Calculated properties

Calculations on a Se dopant on a Cl site in orthorhombic PdRb₂F₂Cl₂ (Cmmm) (1 in 8) with HSE06 yield a unit cell dimension a of 8.401 angstrom, a cell parameter along the b axis of 10.88 angstrom, a lattice constant c of 3.993 angstrom, an average distance from the dopant atom to the nearest neighboring atom of 2.345 angstrom and a relative change in volume per atom of 0.516 %.

With r2SCAN+D3(BJ), we obtain for Nb2Mo2S3Se5 (Cm) a unit cell dimension a of 15.84 angstrom, a cell parameter along the b axis of 3.332 angstrom, a lattice constant c of 11.55 angstrom, a ρ of 5.972 g/cc, an avg. NN distance rNN of 2.481 angstrom and a conventional-cell β of 127.6 deg.

With r2SCAN, we obtain for a Ta dopant on a Mg site in chalcopyrite MgSiP₂ (I4̄2d) (1 in 10) a unit cell dimension a of 5.675 angstrom, a lattice constant c of 10.31 angstrom, a mean dopant-site bond length (CN = 4) of 2.440 angstrom and a relative change in volume per atom of -0.068 %.

Calculations on cubic Zn₆Fe (Fm3̄m) with PBEsol yield a unit cell dimension a of 7.332 angstrom.

Calculations on a Cd dopant on a Ga site (site 1 of 3) in rhombohedral GaFe (R3̄m) (1 in 13) with r2SCAN yield a unit cell dimension a of 12.57 angstrom, a lattice constant c of 7.739 angstrom, a mean dopant-site bond length (CN = 12) of 2.608 angstrom and a relative change in volume per atom of 2.190 %.

Calculations on rhombohedral Cr₃N₂ (R3̄c) with PBEsol yield a unit cell dimension a of 4.654 angstrom and a lattice constant c of 14.11 angstrom.

With r2SCAN, we obtain for a P dopant on a Se site (next to 4 Hg) in tetragonal ordered Mg₀.₆Hg₀.₄Se (I4̄m2) (1 in 25) a unit cell dimension a of 4.258 angstrom, a lattice constant c of 30.20 angstrom, a mean dopant-site bond length (CN = 4) of 2.452 angstrom and a relative change in volume per atom of -0.659 %.

Calculations on AgCuAsO4 (I-4) with r2SCAN yield a unit cell dimension a of 5.667 angstrom and a lattice constant c of 5.892 angstrom.

With r2SCAN, we obtain for hexagonal GaPdMg (P6̄2m) a unit cell dimension a of 7.386 angstrom, a lattice constant c of 3.084 angstrom, a ρ of 6.854 g/cc, an avg. NN distance rNN of 2.684 angstrom and a minimum distance between any two atoms of 2.637 angstrom.

Calculations on a two-dimensional crystal of SnAt₂ with r2SCAN yield a unit cell dimension a of 4.598 angstrom and a separation of the outermost nuclei along the surface normal of 3.858 angstrom.

Calculations on orthorhombic Ti₂PbBaO₆ (Amm2) with r2SCAN yield a unit cell dimension a of 3.934 angstrom, a cell parameter along the b axis of 7.890 angstrom and a lattice constant c of 8.322 angstrom.

With r2SCAN, we obtain for a Nb dopant on a Cr site in triclinic ScAgH₄Cr₂O₁₀ (P1̄) (1 in 6) a unit cell dimension a of 5.613 angstrom, a cell parameter along the b axis of 6.029 angstrom, a lattice constant c of 7.315 angstrom, a mean dopant-site bond length (CN = 4) of 1.851 angstrom and a relative change in volume per atom of 0.651 %.

Calculations on an Al dopant on a B site in rhombohedral SrB₂PtO₆ (R3̄) (1 in 8) with r2SCAN yield a unit cell dimension a of 4.878 angstrom, a lattice constant c of 16.97 angstrom, a mean dopant-site bond length (CN = 3) of 1.770 angstrom and a relative change in volume per atom of 1.106 %.

With r2SCAN, we obtain for tetragonal Zn₂Cu₄Y (I4/mmm) a unit cell dimension a of 6.394 angstrom and a lattice constant c of 4.943 angstrom.

With r2SCAN, we obtain for Cd substituting for Al (site 2 of 3) in In2Al3P5 (Cm) (1 in 9) a unit cell dimension a of 13.29 angstrom, a cell parameter along the b axis of 4.004 angstrom, a lattice constant c of 9.793 angstrom, a mean dopant-site bond length (CN = 4) of 2.546 angstrom and a relative change in volume per atom of 1.365 %.

Calculations on orthorhombic Ir₂SrB₂ (Fddd) with r2SCAN yield a unit cell dimension a of 6.076 angstrom, a cell parameter along the b axis of 9.413 angstrom and a lattice constant c of 10.69 angstrom. When it is measured, a = 6.027, b = 9.404, c = 10.723 Å (diffraction, on the paper's own axes).

Calculations on ZrPdSb (Pnma) with r2SCAN yield a unit cell dimension a of 6.844 angstrom, a cell parameter along the b axis of 4.333 angstrom, a lattice constant c of 7.977 angstrom, a ρ of 8.968 g/cc, an avg. NN distance rNN of 2.744 angstrom and a minimum distance between any two atoms of 2.640 angstrom. In the lab, ZrPdSb (Pnma) shows a = 6.814, b = 4.289, c = 7.87 Å (diffraction, on the paper's own axes).

Calculations on a Li dopant on a Cu site (site 1 of 2) in orthorhombic Cu₃BaO₄ (Cmmm) (8.33% Li) with r2SCAN yield a unit cell dimension a of 5.490 angstrom, a cell parameter along the b axis of 10.98 angstrom, a lattice constant c of 3.948 angstrom, a mean dopant-site bond length (CN = 4) of 1.992 angstrom and a relative change in volume per atom of -0.400 %.

Calculations on tetragonal Ga₃Zn₄PdLa₂ (P4̄m2) with r2SCAN yield a unit cell dimension a of 4.380 angstrom and a lattice constant c of 10.15 angstrom.

With r2SCAN, we obtain for a Zr dopant on a La site in rhombohedral YLa₃O₆ (R3̄) (1 in 12) a unit cell dimension a of 10.03 angstrom, a lattice constant c of 11.80 angstrom, a mean dopant-site bond length (CN = 6) of 2.163 angstrom and a relative change in volume per atom of -2.136 %.

With HSE06, we obtain for N substituting for O (site 1 of 3) in WO3 (Pbcm) (1 in 24) a unit cell dimension a of 3.889 angstrom, a cell parameter along the b axis of 7.686 angstrom, a lattice constant c of 7.461 angstrom, a mean dopant-site bond length (CN = 2) of 1.935 angstrom and a relative change in volume per atom of 0.430 %.

With r2SCAN, we obtain for tetragonal HfCoFeSi₂ (I4̄m2) a unit cell dimension a of 3.765 angstrom and a lattice constant c of 9.318 angstrom.

With PBEsol, we obtain for a Fe dopant on a Ni site in monoclinic CuAg₂NiO₄ (P2/m) (1 in 4) (remark: doubtful) a unit cell dimension a of 5.224 angstrom, a cell parameter along the b axis of 2.878 angstrom, a lattice constant c of 6.286 angstrom, a mean dopant-site bond length (CN = 6) of 1.875 angstrom and a relative change in volume per atom of 0.028 %.

With r2SCAN, we obtain for Ba2Au3Sn4As (P-4m2) a unit cell dimension a of 4.969 angstrom and a lattice constant c of 10.81 angstrom.

With PBEsol, we obtain for hexagonal AlIrU (P6̄2m) a unit cell dimension a of 6.795 angstrom, a lattice constant c of 4.085 angstrom, a ρ of 13.94 g/cc, an avg. NN distance rNN of 2.704 angstrom and a minimum distance between any two atoms of 2.598 angstrom. In the lab, it shows a = 6.958 Å (295 K).

With r2SCAN, we obtain for an O dopant on a N site (site 6 of 6) in monoclinic GaIn₅N₆ (Cm) (8.33% O) a unit cell dimension a of 12.88 angstrom, a cell parameter along the b axis of 3.500 angstrom, a lattice constant c of 8.269 angstrom, a mean dopant-site bond length (CN = 4) of 2.203 angstrom and a relative change in volume per atom of 1.155 %.

Calculations on tetragonal ZnCa₄Sr₃ (P4/mmm) with r2SCAN yield a unit cell dimension a of 3.937 angstrom and a lattice constant c of 21.98 angstrom.

Calculations on Ag7In3 (C2/m) with r2SCAN yield a unit cell dimension a of 15.12 angstrom, a cell parameter along the b axis of 4.262 angstrom, a lattice constant c of 5.923 angstrom, a ρ of 9.784 g/cc, an avg. NN distance rNN of 2.913 angstrom and a conventional-cell β of 102.1 deg.

With r2SCAN, we obtain for Ti substituting for W (site 2 of 2) in Ta5W2CN6 (P3m1) (25% Ti) a unit cell dimension a of 2.936 angstrom, a lattice constant c of 20.00 angstrom, a mean dopant-site bond length (CN = 6) of 2.208 angstrom and a relative change in volume per atom of -0.336 %.

With r2SCAN, we obtain for orthorhombic Al₂Ag₂La (Fmmm) a unit cell dimension a of 6.176 angstrom, a cell parameter along the b axis of 6.167 angstrom, a lattice constant c of 11.30 angstrom, a ρ of 6.307 g/cc, an avg. NN distance rNN of 2.770 angstrom and an average bond length from La to its 16 closest atoms of 3.474 angstrom.

With r2SCAN, we obtain for a Cd dopant on a Zn site in orthorhombic ZnSeO₃ (Pnma) (1 in 8) a unit cell dimension a of 5.983 angstrom, a cell parameter along the b axis of 7.730 angstrom, a lattice constant c of 5.075 angstrom, a mean dopant-site bond length (CN = 6) of 2.309 angstrom and a relative change in volume per atom of 2.439 %.

With r2SCAN, we obtain for As substituting for C in Al4CO4 (Cmc21) (1 in 6) a unit cell dimension a of 5.819 angstrom, a cell parameter along the b axis of 8.610 angstrom, a lattice constant c of 9.255 angstrom, a mean dopant-site bond length (CN = 4) of 2.320 angstrom and a relative change in volume per atom of 4.062 %.